First-principles data

Compound	Symmetry	Case	Theory	Remark	Calculated electronic band gap [eV]	experiment
PbCl2-type cadmium fluoride	-	+3% (010) biaxial strain	DFT-r2SCAN	-	3.50	unstrained CdF2 (Fm-3m): band gap 8.0 eV (approximate)
Ti3CoS6	R-3, rhombohedral	-	DFT-r2SCAN	-	0.00	Co0.3333TiS2 (alloy): band gap 0 eV (a metal, no gap)
CH5NSe2	Pc, monoclinic	pressure: 4 GPa	HSE06+D3	-	1.46	-
C2H3P	Cmc2_1, orthorhombic	-	vdW-DF-cx	-	3.21	-
Mg3Nb2O8	C2/m	-2% uniaxial strain along [100]	DFT-HSE06	-	5.95	-
CTe2 (carbon ditelluride)	P-3m1, trigonal	-	DFT-HSE06	-	0.00	-
In3NAs2	P3m1	at 1 GPa	DFT-HSE06	-	0.00	-
2H-MoTe2	P63/mmc	-	DFT-r2SCAN	-	0.88	band gap 1.0 eV (single crystal, resistivity versus temperature)
MoSn2SSe5	P3m1, trigonal	-	DFT-HSE06	-	0.00	-
PdCuAsO	P4/nmm, tetragonal	-0.75% (001) biaxial strain	DFT-r2SCAN	-	0.00	-
W3MoS8	Imm2	at 2 GPa	rev-vdW-DF2	-	0.77	Mo0.25W0.75S2 (alloy, P63/mmc): optical gap 1.9 eV (1 layer, reflectance contrast at room temperature)
NaAlSi	P4/nmm, tetragonal	-	vdW-DF-cx	-	0.00	band gap 0 eV (a metal, no gap)
Ru2FeAl	Fm-3m, cubic	+0.8% (110) biaxial strain	DFT-HSE06	not the ground state	0.00	-
CsRb2ReO4	I-4, tetragonal	-	DFT (LDA)	-	1.95	-
Mg2Y3	P4/mmm, tetragonal	pressure: 3 GPa	DFT-HSE06	-	0.00	-
Zr3Br2Cl4	P3m1, trigonal	-	GW (G0W0 from HSE06)	-	1.36	-
SrMg5P4	P-3m1, trigonal	-	HSE03	-	1.70	-
Pd4Ag5	Immm	-	HLE17	-	0.00	-
TaCo4Al5	P4/mmm, tetragonal	+1% (001) biaxial strain	DFT-HSE06	-	0.00	-
RuPt6Ni	P4/mmm, tetragonal	-	LDA (VWN)	-	0.00	-
FeNiTi2O6	R3	-	DFT-HSE06	-	1.94	-
SbNO2F6	Cmmm, orthorhombic	pressure: 2 GPa	DD-r²SCANH	-	9.76	-
HfPtGe	Pnma, orthorhombic	-	DFT (LDA)	-	0.00	-
Ir2CoPdSi2	P3m1, trigonal	-2% (0001) biaxial strain	DFT-HSE06	-	0.00	-
WSTe	Cm	-	HSEsol	-	0.89	-
Nb4Ta3Mo2	P-3m1, trigonal	-	MS1	-	0.00	-
TaNbCN	P-1	-	BLYP	-	0.00	-
ScZrP2	R-3m, rhombohedral	uniaxial strain ∥ [0001]: -1.2%	optB88-vdW	-	0.00	-
VW4Ge3	I4/mcm, tetragonal	-1.5% (001) biaxial strain	PBEsol+DMFT	-	0.00	-
MgZn3O4	Pmc21	+3% shear strain between [010] and [001]	DFT-r2SCAN	-	1.77	MgZn3O4 (alloy, P63mc): band gap 3.83 eV (film, optical absorption)
CsCrP2S7	C2, monoclinic	-	DFT-HSE06	-	2.92	-
Zr2SnS6	P-3m1, trigonal	-1.2% (0001) biaxial strain	HSE06+D3	-	1.72	-